Computed values

- BeCd3O4 in Pmn21, In substituting for Cd (site 2 of 2), 1 in 12: HSE06 calculated widest gap near the Fermi level 1.559 eV, calculated gap between filled and empty levels 0.000 eV
- MgCd3S3Te in Cm: sX-LDA calculated widest gap near the Fermi level 1.000 eV, calculated gap between filled and empty levels 1.000 eV
- SiC, P substituting for Si in a sheet, 2.78% P: HSE06 calculated widest gap near the Fermi level 2.169 eV, calculated gap between filled and empty levels 0.955 eV, net spin moment of the cell 1 μB, largest spin moment on one atom 0.157 μB
- Ba2YB2O6Cl in P21/m, Lu substituting for Y, 1 in 4: HSEsol calculated widest gap near the Fermi level 5.680 eV, calculated gap between filled and empty levels 5.680 eV
- SiO<sub>2</sub> in Ama2, no. 40: PBEsol calculated widest gap near the Fermi level 5.696 eV, calculated gap between filled and empty levels 5.696 eV [measured: SiO2 (phase not stated): band gap 9.0 eV (indirect)]
- NaSr<sub>2</sub>TlCl<sub>6</sub> (sodium strontium thallium chloride) in R3, no. 146, Tl-site Zn, 1 out of 4: HSE06 calculated widest gap near the Fermi level 2.407 eV, calculated gap between filled and empty levels 1.604 eV, net spin moment of the cell 1 μB, largest spin moment on one atom 0.445 μB
- NaNiAsO<sub>4</sub> in R-3, no. 148, As-site Sn, 1 out of 6: HSE06 calculated widest gap near the Fermi level 1.854 eV, calculated gap between filled and empty levels 1.854 eV, net spin moment of the cell 11 μB, largest spin moment on one atom 1.744 μB
- KLaTi<sub>2</sub>O<sub>6</sub> (potassium lanthanum titanium oxide) in C2/m, no. 12, O-site N (4-fold site), 1 out of 18: r2SCAN+D3(BJ)-ATM calculated widest gap near the Fermi level 1.952 eV, calculated gap between filled and empty levels 1.450 eV
- Fr<sub>3</sub>IrF<sub>6</sub> (francium iridium fluoride) in Fm-3m, no. 225, neutral Ir-site vacancy, 40 atoms per supercell: DD-r2SCANH (remark: doubtful) calculated widest gap near the Fermi level 4.443 eV, calculated gap between filled and empty levels 4.443 eV
- ZnSnO<sub>3</sub> (zinc tin oxide) in R32, no. 155, neutral Zn self-interstitial, 40 atoms per supercell: HSE06 calculated widest gap near the Fermi level 2.461 eV, calculated gap between filled and empty levels 0.000 eV [measured: undoped ZnSnO3 (R-3): optical gap 3.7 eV (at an unstated temperature, by optical absorption)]
- FrK3Cl4 in Cmmm, Ba substituting for K (site 1 of 2), 1 in 12: HSE06 calculated widest gap near the Fermi level 5.668 eV, calculated gap between filled and empty levels 0.000 eV
- MgIn<sub>2</sub>HfO<sub>6</sub> (magnesium indium hafnium oxide) in R3, no. 146, neutral In-site vacancy (site 1 of 2), 40 atoms per supercell: HSE06 calculated widest gap near the Fermi level 2.030 eV, calculated gap between filled and empty levels 1.895 eV, net spin moment of the cell 3 μB, largest spin moment on one atom 0.715 μB